Compound; Space group; System; Theory; Remark; Result; experiment
pyrite-type CdS₂; -; +3% uniaxial strain along [111]; DFT-PBEsol; without LO-TO splitting; highest zone-center phonon 486 cm-1; -
Ru₃Ga₄; C2/m; +1% biaxial strain in the (100) plane; revPBE; -; density of states within about 0.2 eV of the Fermi level 0.752 states/eV per atom; -
Ti₂PtNiSi₄; Pm; -; DFT-PBEsol; -; density of states within about 0.2 eV of the Fermi level 0.434 states/eV per atom; -
Ga3InN4; P-43m; -; PET-MAD-S 1.6 (machine-learned potential); -; volume 12.4 Å³/atom; -
Pb2TiSnO6; Pmm2; -0.5% uniaxial strain along [100]; MACE-MPA-0 (machine-learned potential); -; "energy relative to the unstrained cell 0.152 meV/atom; uniaxial stress, positive in tension -0.711 GPa"; -
InAl₂Sb₃; Imm2; -; DFT-PBE; -; volume 32.1 Å³/atom; -
AuSe3; P4/mmm; -; DFT (LDA); -; formation energy 0.05 eV/atom; -
Ga2PBi; R3m; -3% uniaxial strain along [0001]; DFT (LDA); -; "density of states within about 0.2 eV of the Fermi level 0.105 states/eV per atom; energy relative to the unstrained cell 7.327 meV/atom; uniaxial stress, positive in tension -3.266 GPa"; -
Ga2Al2SiO8; C2/m; -; DFT-r2SCAN; -; electron effective mass 0.36 m_e; -
In₂GaAl₂P₅; Cm; -3% biaxial strain in the (010) plane; DFT-PBE; -; "lattice constant a 12.90 Å; lattice constant b 4.099 Å; lattice constant c 9.547 Å; density 3.835 g/cm³; mean distance to the nearest neighbour 2.381 Å; shortest distance from P to its first shell of neighbours 2.334 Å"; -
geikielite (MgTiO3); R-3; -; SevenNet-0 (machine-learned potential); -; "elastic constant C44 68.27 GPa; Poisson's ratio (Hill average) 0.296; longitudinal speed of sound in a polycrystal 8.271 km/s; transverse speed of sound in a polycrystal 4.452 km/s; elastic Debye temperature 674.7 K"; longitudinal speed of sound 8.38 km/s (ilmenite structure, polycrystal), transverse speed of sound 4.49 km/s (ilmenite structure, polycrystal), Debye temperature 687 K (from elastic constants, from the density and sound velocities measured by Liebermann)
MnPd4; I4/mmm; -; PET-OMat-S (machine-learned potential); -; "elastic constant C44 77.68 GPa; Poisson's ratio (Hill average) 0.268; longitudinal speed of sound in a polycrystal 3.773 km/s; transverse speed of sound in a polycrystal 2.125 km/s; elastic Debye temperature 284.8 K"; -
lead zirconate titanate 50/50; P4mm; -; PET-OMat-S (machine-learned potential); -; volume 14.3 Å³/atom; -
WS2; -; sheet, +2% biaxial strain in its plane; DFT-HSE06; -; theoretical band gap 1.81 eV; -
CsRbZrI₆; F4̄3m; -; DFT-PBEsol; -; "density 4.690 g/cm³; mean distance to the nearest neighbour 3.116 Å; lattice constant a 11.49 Å; mean distance from the Zr site to its 6 nearest neighbours 2.846 Å"; -
HfZrSe₄; P3̄m1; +2.25% biaxial strain in the (0001) plane; rSCAN; -; theoretical band gap 0.48 eV; -
Ga₂Al₂AsP₃; Fmm2; -; HSE06@PBE; -; theoretical band gap 2.09 eV; -
SiGe₅P₈; Cc; -; DFT-PBEsol; -; "density 3.643 g/cm³; mean distance to the nearest neighbour 2.301 Å; lattice constant a 9.882 Å; lattice constant b 16.73 Å; lattice constant c 7.047 Å; β of the conventional cell 90.69 °"; -
HfSnSSe₃; P3m1; +1.5% biaxial strain in the (0001) plane; PBE+D3(BJ); -; "energy relative to the unstrained cell 4.471 meV/atom; mean in-plane stress, positive in tension 1.967 GPa"; -
CaTaO₃; Pm3̄m; -; DFT-PBE; -; "density 6.860 g/cm³; mean distance to the nearest neighbour 2.178 Å; lattice constant a 4.023 Å; mean distance from the Ca site to its 12 nearest neighbours 2.845 Å"; -
B2 YZn; -; -; DFT-r2SCAN; -; volume 22.6 Å³/atom; volume 22.56 Å³/atom (diffraction)
SiSn; R3̄m; -; DFT-PBEsol; -; "density 4.582 g/cm³; mean distance to the nearest neighbour 2.540 Å; lattice constant a 4.185 Å; lattice constant c 42.10 Å; mean distance from the Sn site to its 4 nearest neighbours 2.711 Å"; -
Bi3SbTe6; Pm; +4.5% biaxial strain in the (001) plane; HSEsol; -; theoretical smallest direct gap 0.206 eV; -
GaTaCGe; R3m; -; DFT-PBE; -; volume 17.3 Å³/atom; -